First-principles data

B3N2As in I-4m2, -1.2% uniaxial strain along [001] by PBEsol -> ΔE vs. the undeformed cell 1.725 meV atom⁻¹, uniaxial normal stress (compression negative) -5.488 GPa
CaO2 in Immm, -1.5% biaxial strain in the (100) plane by HSE06 -> calculated band gap Eg 4.1 eV
Ga4V2Zn in I4/mmm by PET-OMAD-S (machine-learned potential) (remark: without LO-TO splitting) -> top zone-centre optical mode 301 1/cm
AlGaO4Pb in P4/nbm by LDA -> calculated band gap Eg 2.4 eV
InNZr2 in P63/mmc, (0001) plane strained biaxially by -1.5% by WC -> mean density of states in a window of roughly ±0.2 eV centred on EF 0.382 states/eV per atom
ordered Ca0.25Sr0.75S in P4/mmm by PBEsol (remark: doubtful) -> electron band mass 0.41 m_e
IrNiPt2Ta2Zn2 in C222, (001) biaxial strain, ε∥ = +1.6%, ε⊥ = 0 by PBEsol -> lowest zone-centre optic mode frequency (negative when imaginary) 62.55 1/cm
CdGa2Se2 in R-3m by r²SCAN -> incompressibility 20 GPa
MoNb2O8 in P1, (001) plane strained biaxially by +0.8% by PBEsol -> atomic volume 14 A^3/atom
KLiHgS2 in I-4m2 by r2SCAN+rVV10 -> electron band mass 0.22 m_e
BaSrFe4P4 in Cmmm by PBEsol -> mean density of states in a window of roughly ±0.4 eV centred on EF 0.599 states/eV per atom, mixing energy relative to BaFe2P2 and SrFe2P2 in the I4/mmm structure 11.16 meV atom⁻¹
AlCuHfIr in F-43m by HSE06 -> elastic modulus C44 59.63 GPa, VRH Poisson's ratio 0.388, vL (polycrystal) 4.405 km/s, aggregate shear-wave velocity VS 1.886 km/s, θD from elastic constants 255.3 K
ordered In0.5Ga0.5S0.25Te0.75 in P3m1, (0001) biaxial strain, ε∥ = +3%, ε⊥ = 0 by r2SCAN+D3(BJ) -> lowest zone-centre optic mode frequency (negative when imaginary) 14.99 1/cm
AlGa2N2P in Imm2 by optB88-vdW (remark: doubtful: it includes the strain energy of another functional's geometry) -> enthalpy of formation -0.7 eV per atom
ilmenite-type MgGeO3 in R-3, +3% biaxial strain in the (10-10) plane by r²SCAN -> calculated lowest direct band-gap energy E_dir 4.497 eV; vs experiment: unstrained MgGeO3 (Pbca): optical gap 5.68 eV (polycrystal, 295 K, diffuse reflectance)
cubic barium disilicide, (111) biaxial strain, ε∥ = +2%, ε⊥ = 0 by MACE-MPA-0 (machine-learned potential) -> lowest zone-centre optic mode frequency (negative when imaginary) 60.65 1/cm
strontium telluride in P63/mmc, P = 6 GPa by TASK -> calculated band gap Eg 2.8 eV; vs experiment: SrTe (Fm-3m) at ambient pressure: smallest direct gap 3.6 eV (optical spectroscopy)
NaSbSr in F-43m by optB88-vdW -> enthalpy of formation -0.9 eV per atom
Al6As3PSb2 in P3m1 by GAM -> electron band mass 0.14 m_e
ordered Ge0.25Si0.75 in P3m1, (0001) plane strained biaxially by +2.4% by PBEsol on HSE06 bands + SOC (remark: doubtful) -> electron mobility μe normal to the strain plane at room temperature 173.0 cm²/(V s), μp at room temperature (isotropic average) 1979 cm²/(V s), average hole mobility in the strained plane at room temperature 2298 cm²/(V s), 300 K hole mobility in the direction normal to the strained plane 1343 cm²/(V s)
Al2CuPt in P-6m2 by PBEsol -> atomic volume 14 A^3/atom
Rb2Ga2SiGe in P-6m2 by PBEsol+SOC -> calculated band gap Eg 0.0 eV
K2CdO2 in I4/mmm by PET-OMat-S (machine-learned potential) -> incompressibility 27 GPa
O8P2SrZr in P-3m1 by SCAN -> enthalpy of formation -3.1 eV per atom